DFT results

Q: What does rSCAN give for AlSb (F-43m) (at 1 GPa)?
A: The volume is 28.8 A^3/atom.
In experiments on AlSb (F-43m) at ambient pressure, the volume is 28.86 Å³/atom (diffraction).

Q: What does PBE+D2 give for graphite (C) (P63/mmc) (+2.4% biaxial strain in the (0001) plane)?
A: The volume is 9.0 A^3/atom.
Experiment gives unstrained C (P63/mmc) a volume of 8.82 Å³/atom (diffraction).

Task: estimate the GFN1-xTB (tight binding) result for zinc-blende AlP (F$\bar{4}$3m, no. 216) (+0.5% (001) biaxial strain).
Answer: volume 21.6 A^3/atom

Task: estimate the DFT-PBEsol result for Ti2ZrC3 (I4/mmm).
Answer: volume 11.0 A^3/atom

Q: What does DFT-PBEsol give for Zr (Fm-3m)?
A: The volume is 22.3 A^3/atom.
When Zr (Im-3m) is measured, the volume is 23.72 Å³/atom (diffraction).

Q: What does MEAM (force field) give for β-Ti?
A: The volume is 17.4 A^3/atom.
As measured, Ti (Im-3m) has a volume of 17.68 Å³/atom (298 K, diffraction).

Q: What does DFT-PBEsol give for Ti$_{2}$VCN$_{2}$ (I4mm, no. 107)?
A: The volume is 9.2 A^3/atom.

Task: estimate the DFT (r2SCAN) result for hcp Cd (P63/mmc) (+0.8% uniaxial strain along [0001]).
Answer: volume 22.2 A^3/atom
When unstrained Cd (P63/mmc) is measured, the volume is 21.59 Å³/atom (diffraction).

Q: What does PET-OMAD-S (machine-learned potential) give for B1 KI?
A: The volume is 43.0 A^3/atom.
When KI (Fm-3m) is measured, the volume is 43.78 Å³/atom (diffraction).

Q: What does PET-OMat-S (machine-learned potential) give for Hf$_{2}$Pd (I4/mmm, no. 139)?
A: The volume is 19.6 A^3/atom.
Experiment gives it a volume of 19.48 Å³/atom (diffraction).

Task: estimate the SevenNet-l3i5 (machine-learned potential) result for Ca$_{3}$BN$_{3}$ (P4/mmm, no. 123) (-1.2% (001) biaxial strain).
Answer: volume 14.6 A^3/atom
In experiments on unstrained Ca3BN3 (P4/mmm), the volume is 14.78 Å³/atom (diffraction).

Q: What does GFN1-xTB (tight binding) give for Pt (Fm$\bar{3}$m, no. 225) (+3% (001) biaxial strain)?
A: The volume is 17.3 A^3/atom.
Experimentally, unstrained Pt (Fm-3m) has a volume of 15.08 Å³/atom (diffraction).

Q: What does GFN1-xTB (tight binding) give for B$_{3}$N$_{2}$P (I$\bar{4}$m2, no. 119) (-2% (100) biaxial strain)?
A: The volume is 7.5 A^3/atom.

Task: estimate the PET-OMAD-S+D3(BJ) (machine-learned potential) result for rock-salt NaF (uniaxial strain ∥ [111]: +2%).
Answer: volume 12.1 A^3/atom
Experiment gives unstrained NaF (Fm-3m) a volume of 12.44 Å³/atom (303 K, diffraction).

Task: estimate the DFT-PBE result for fluorite-type ScH$_{2}$ (Fm$\bar{3}$m, no. 225).
Answer: volume 9.0 A^3/atom
Experiment gives it a volume of 9.12 Å³/atom (diffraction).

Q: What does WC give for zinc-blende BP (F$\bar{4}$3m, no. 216)?
A: The volume is 11.8 A^3/atom.
Measurements on BP (F-43m) find a volume of 11.68 Å³/atom (diffraction).